We ran PBEsol on Cu₂GaAlSe₄ [I4̄] (uniaxial strain ∥ [100]: -1.5%) and found that its atomic volume is 21.4 A^3/atom.
When Li₂GdLaSi₃ [Cmcm] is calculated with PBE+U, the atomic volume is 19.8 A^3/atom.
When C2GeSi [C2/m] is calculated with PET-OMAD-S (machine-learned potential), the atomic volume is 11.8 A^3/atom.
When FeCo2Pt [C2/m] is calculated with EAM (force field), the atomic volume is 11.5 A^3/atom.
We ran PET-OMAD-S (machine-learned potential) on HfZrN₂ [P6̄m2] (uniaxial strain ∥ [11̄00]: +0.5%) and found that its atomic volume is 11.6 A^3/atom.
When CsGe3P3 [Pmc21] is calculated with PBE, the atomic volume is 29.4 A^3/atom.
When Nb₂VN₃ [P6̄m2] (P = 4 GPa) is calculated with LDA, the atomic volume is 9.7 A^3/atom.
When TaWTiN₃ [Cm] (uniaxial strain ∥ [010]: -0.5%) is calculated with CHGNet 0.3.0 (machine-learned potential), the atomic volume is 10.4 A^3/atom.
We ran SevenNet-0 (machine-learned potential) on CaCuP [P6₃/mmc] (+1% biaxial strain parallel to (0001)) and found that its atomic volume is 18.8 A^3/atom.
We ran PBEsol on NiCu₃ [Cmmm] (-1.2% biaxial strain parallel to (100)) and found that its atomic volume is 10.9 A^3/atom.
We ran LDA on HfSiO₄ [I4₁md] and found that its atomic volume is 9.9 A^3/atom. When HfSiO4 (I41/amd) is measured, the volume is 10.73 Å³/atom (diffraction).
When fcc K is calculated with PET-OMAD-S (machine-learned potential), the atomic volume is 71.1 A^3/atom. In experiments on K (Im-3m), the volume is 71.77 Å³/atom (66 K, diffraction).
When SnGe [P6₃/mmc] is calculated with GFN1-xTB (tight binding) (remark: doubtful: it relaxed to a cell whose proportions differ from the given one's by over 8%), the atomic volume is 21.5 A^3/atom.
When HgZnSe₂ [R3m] (+0.8% biaxial strain parallel to (112̄0)) is calculated with PET-MAD-S 1.6 (machine-learned potential), the atomic volume is 26.3 A^3/atom.
We ran PET-OMat-S (machine-learned potential) on TaAs [I4₁md] (-0.8% biaxial strain parallel to (001)) and found that its atomic volume is 17.5 A^3/atom.
We ran PBEsol on AuCuSn₈ [C222] (uniaxial strain ∥ [100]: -1%) (remark: doubtful: the k-mesh, or the interpolation on it, may be too coarse) and found that its atomic volume is 24.1 A^3/atom.